* tetragonal CdZnTe2 (P-4m2): PBE (remark: without LO-TO splitting) highest Γ-point phonon frequency 160 1/cm
* CuAu-type CuInS2: r2SCAN elastic tensor component C13 62.41 GPa, elastic tensor component C33 94.47 GPa, elastic tensor component C44 36.73 GPa, polycrystalline Poisson's ratio ν (Hill average) 0.337, longitudinal sound speed in the polycrystalline material 4.826 km/s, transverse elastic wave velocity in the polycrystal 2.393 km/s
* tetragonal Ba2MnMoSe6 (I4/m): PBEsol (remark: not the ground state; doubtful: a reported test of magnetic order or of stability may not show what is said of it) net magnetization 0.3 Bohr magnetons per atom
* rhombohedral Zn2SnGeO6 (R3): SevenNet-0 (machine-learned potential) (remark: without LO-TO splitting) highest Γ-point phonon frequency 607 1/cm
* orthorhombic WMo2Si6 (C222), (010) biaxial strain, ε = -0.5%: PBEsol E(ε) − E(0) 1.155 meV per atom, mean in-plane stress σ∥ (positive = tensile) -2.682 GPa
* CdZn4S5 (I-4m2): PBEsol harmonic average of the effective mass of holes over crystal directions 0.336 m_e
* CdCl2-type NiCl2 (R-3m): rev-vdW-DF2 atomic volume 19 Å³ per atom; vs observed: volume = 20.31 Å³/atom (diffraction)
* trigonal CaMnZnF6 (P-31c): PBE+U maximum spin magnetic moment on a single atom 4.680 Bohr magnetons
* monoclinic SiGe (C2/m), +1.5% biaxial strain in (100), no Poisson relaxation: PBE harmonic average of the effective mass of holes over crystal directions 0.111 m_e, E(ε) − E(0) 5.607 meV per atom, mean in-plane stress σ∥ (positive = tensile) 2.644 GPa
* monoclinic AlGeSiO6 (P2), (001) biaxial strain, ε = -0.8%: LDA atomic volume 16 Å³ per atom
* hexagonal ZnO (P6_3mc): PBEsol calculated VBM–CBM gap 0.6 eV; vs observed: ZnO (phase not stated): band gap = 3.37 eV (intrinsic ZnO)
* cubic PtAu7 (Fm-3m): r2SCAN near-Fermi-level density of states (DOS, window half-width ≈ 0.2 eV) 0.265 states/eV per atom
* hexagonal Co3Pd (P-6m2): EAM (force field) incompressibility 178 GPa
* W2MoN3 (R32), R32 order with 58% unlike pairs: PW91 near-Fermi-level density of states (DOS, window half-width ≈ 0.4 eV) 0.531 states/eV per atom
* monoclinic SnSiO4 (P2_1): PBE atomic volume 19 Å³ per atom
* rhombohedral ScInO3 (R3c): PBEsol average electron effective mass 0.39 m_e
* orthorhombic TaZr3Si3Ge (Pmm2): PBEsol atomic volume 17 Å³ per atom
* monoclinic Ge5Si3 (Pm): RPBE calculated minimum vertical band gap 0.310 eV
* tetragonal MgZnCl4 (P-4m2), uniaxial strain ∥ [110]: -1%: r2SCAN+D3(BJ) average lateral strain 0.443 %
* Ga4Se3S (P3m1): r2SCAN+D3(BJ) average electron effective mass 0.20 m_e
* orthorhombic WHf3O8 (Cmmm): PET-OMat-S (machine-learned potential) atomic volume 13 Å³ per atom
* β-FeB (Pnma): PBE net magnetization 0.6 Bohr magnetons per atom; vs observed: saturation moment per atom = 0.56 μB (extrapolated to 0 K)
* monoclinic Mg5Zn3S4Se4 (Cm), at the lattice parameters of Cd5Zn3S4Se4: HSE06+D3(BJ) calculated minimum vertical band gap 2.790 eV
* MnTiO3 (R3c), -1.5% biaxial strain in the (0001) plane: PBE maximum spin magnetic moment on a single atom 4.211 Bohr magnetons, E(ε) − E(0) 4.784 meV per atom, mean in-plane stress σ∥ (positive = tensile) -4.471 GPa; vs observed: unstrained MnTiO3 (R3c): ordered moment = 3.9 μB (for Mn, at 2 K, by neutron diffraction)
* ZrGa3 (I4/mmm): MACE-MPA-0 (machine-learned potential) atomic volume 17 Å³ per atom; vs observed: volume = 17.21 Å³/atom (diffraction)
* NbRu3O8 (Cmmm): SCAN (remark: doubtful: it includes the strain energy of another functional's geometry) enthalpy of formation -1.6 eV per atom
* trigonal ScAlN2 (P3m1): SevenNet-0 (machine-learned potential) VRH shear modulus G 60.45 GPa, isotropic Young's modulus in the Voigt–Reuss–Hill (VRH) scheme 160.5 GPa, elastic tensor component C11 233.4 GPa, elastic tensor component C12 99.60 GPa, elastic tensor component C13 120.0 GPa, elastic tensor component C33 258.6 GPa
* tetragonal MgTiO3 (P4mm): AM05 (remark: doubtful: the cell is unstable against strain in DFT) elastic tensor component C11 164.8 GPa, elastic tensor component C12 31.21 GPa, elastic tensor component C13 37.09 GPa, elastic tensor component C33 64.34 GPa, elastic tensor component C44 -136.7 GPa
* tetragonal KCuVN2 (P-4m2): PBE net magnetization 0.2 Bohr magnetons per atom
* trigonal ScGe2SbTe5 (P3m1): rev-vdW-DF2 calculated VBM–CBM gap 0.4 eV
* orthorhombic NbWO5 (Amm2), at the lattice parameters of RuWO5: vdW-DF-cx near-Fermi-level density of states (DOS, window half-width ≈ 0.2 eV) 0.361 states/eV per atom
* TiSiC2 (P63mc), at 4 GPa: PBE calculated minimum vertical band gap 1.028 eV